compound  symmetry  system  theory  remark  result  experimental value
LuO3Y  R3c, No. 161  -  DFT-PBEsol  -  lattice constant a 5.683 Å; c-axis length 14.82 Å; mass density 7.494 g/cm³; mean distance to the closest neighbouring atom 2.183 Å  -
ordered K0.5Li0.5BiO3  R3, No. 146  -  HSE06@PBE  -  computed E_gap 0.93 eV  -
SnGeSi6  Amm2  +0.8% uniaxial strain along [010]  LAK  -  computed E_gap 0.60 eV  -
Au2CaO4  I4_1/a, No. 88  -  DFT-PBE  doubtful  harmonic average of the effective mass of holes over crystal directions 3.575 m_e  -
Ba2LaNbS6  C2/m  +1.6% biaxial strain in the (001) plane, other dimensions held  DFT-PBE  -  computed E_gap 0.77 eV  -
GeSi2N4  P21/m  +1% uniaxial strain along [001]  DFT-PBE  -  lattice constant a 7.783 Å; lattice constant b 2.979 Å; c-axis length 7.897 Å; mass density 3.871 g/cm³; mean distance to the closest neighbouring atom 1.760 Å; minimum distance from N to its nearest neighbors 1.741 Å  -
Tl2Ge2Br3I3  Cm  -  DFT-PBEsol  -  Tl-site bond length averaged over the 12 nearest neighbours 4.006 Å  -
Al2AsSb  R3m  -3% uniaxial strain along [0001]  MACE-MPA-0 (machine-learned potential)  without LO-TO splitting  highest-frequency Γ mode without LO–TO splitting 341 cm^-1  -
BiSSbTe2  -  sheet  HSE06@PBE  -  computed minimum direct band gap 1.528 eV  -
B2Na3NbO12Ta2  Amm2, No. 38  -  SevenNet-l3i5 (machine-learned potential)  -  E_f -2.51 eV/atom  -
SnZr3  Fm-3m, No. 225  -  DFT-r2SCAN  -  density of states N(E) averaged over approximately EF ± 0.2 eV 1.505 states/eV per atom; ⟨vF⟩ 2.279 10⁵ m/s  -
HfO2  P4_2/nmc, No. 137  +1% axial strain in the [001] direction  DFT-PBE  -  lattice constant a 3.586 Å; c-axis length 5.281 Å; mass density 10.30 g/cm³; mean distance to the closest neighbouring atom 2.060 Å; minimum distance from O to its nearest neighbors 2.060 Å; distance from oxygen to the furthest atom in its first coordination sphere 2.060 Å  unstrained HfO2 (phase not stated): density = 10.108 g/cm³ (X-ray diffraction)
BaTl2  P6_3/mmc, No. 194  +0.5% equibiaxial strain in (0001)  DFT (LDA)  doubtful  density of states N(E) averaged over approximately EF ± 0.2 eV 0.160 states/eV per atom  -
Ag2AuSn  Fm-3m  -  SevenNet-0 (machine-learned potential)  without LO-TO splitting  highest-frequency Γ mode without LO–TO splitting 99 cm^-1  -
Se2V  P-3m1, No. 164  -  DFT (LDA)  not the ground state  maximum spin magnetic moment on a single atom 0.001 μ_B; spin polarization around the Fermi energy 6.08 %  -
InB2N3  Cmc21  +0.75% biaxial strain in the (100) plane  PBE0@PBE  -  computed E_gap 2.54 eV  -
Al2TaNbO8  Cm  -3% uniaxial strain along [010]  PW91  -  computed E_gap 3.69 eV  -
MoSe3TaTe  P3m1, No. 156  -  DFT-PBE  doubtful  maximum spin magnetic moment on a single atom 0.000 μ_B  -
Cs2Se  P6_3/mmc, No. 194  -  GW (G₀W₀@PBE)  -  computed minimum direct band gap 3.191 eV  -
SnZr2GeO8  P-4m2  -  DFT-PBEsol  doubtful  harmonic average of the effective mass of holes over crystal directions 1.521 m_e  -
Li2CrO2  P-3m1  -  MACE-MPA-0 (machine-learned potential)  -  lowest optical phonon frequency at Γ (imaginary shown as negative) -148.1 cm^-1  -
ordered In0.5Ga0.5N  P-4m2, No. 115  +4.5% axial strain in the [001] direction  GFN1-xTB (tight binding)  -  E_strain 6.445 meV per atom; uniaxial tensile stress (negative in compression) 3.197 GPa  -
cubic O3SrZr  Pm-3m, No. 221  -  GW (G₀W₀@PBE)  -  computed E_gap 5.00 eV  -
CaTiFe4  F-43m  -  DFT-PBEsol  doubtful  mass density 6.301 g/cm³; mean distance to the closest neighbouring atom 2.572 Å; lattice constant a 6.898 Å; Ti-site bond length averaged over the 16 nearest neighbours 2.891 Å  -
Al2BiNi4Sb  Pm, No. 6  -  DFT (LDA)  -  average volume per atom 14.4 Å³/atom  -
S3SeTe2Zn6  P31m, No. 157  -  PET-OMAD-S (machine-learned potential)  -  lowest optical phonon frequency at Γ (imaginary shown as negative) 51.14 cm^-1  -
Ru2PtNiSi4  Pm  -  SCAN  -  density of states N(E) averaged over approximately EF ± 0.2 eV 0.226 states/eV per atom  -
O4SnZn2  Pbam, No. 55  -  DFT-PBE  doubtful  mean electronic dielectric constant ε∞ 5.082; mean long-wavelength refractive index 2.254  O4SnZn2 (Fd-3m): electronic permittivity = 4.13 (film, optical reflectance), refractive index = 2
BaIn2  P4/nmm  -  DFT-r2SCAN  -  E_f -0.60 eV/atom  -
In4AlP5  R3m  +2.4% biaxial strain in the (10-10) plane  PET-OMat-S (machine-learned potential)  -  E_strain 11.04 meV per atom; mean biaxial stress (tension positive) 2.837 GPa  -
Si2TaZr  Immm, No. 71  -  DFT-PBEsol  -  average volume per atom 16.4 Å³/atom  -
O8Sn3W  P2, No. 3  -  DFT-PBE  -  mass density 6.997 g/cm³; mean distance to the closest neighbouring atom 1.995 Å; lattice constant a 5.028 Å; lattice constant b 5.829 Å; c-axis length 5.423 Å; conventional unit cell angle β 94.02 deg  -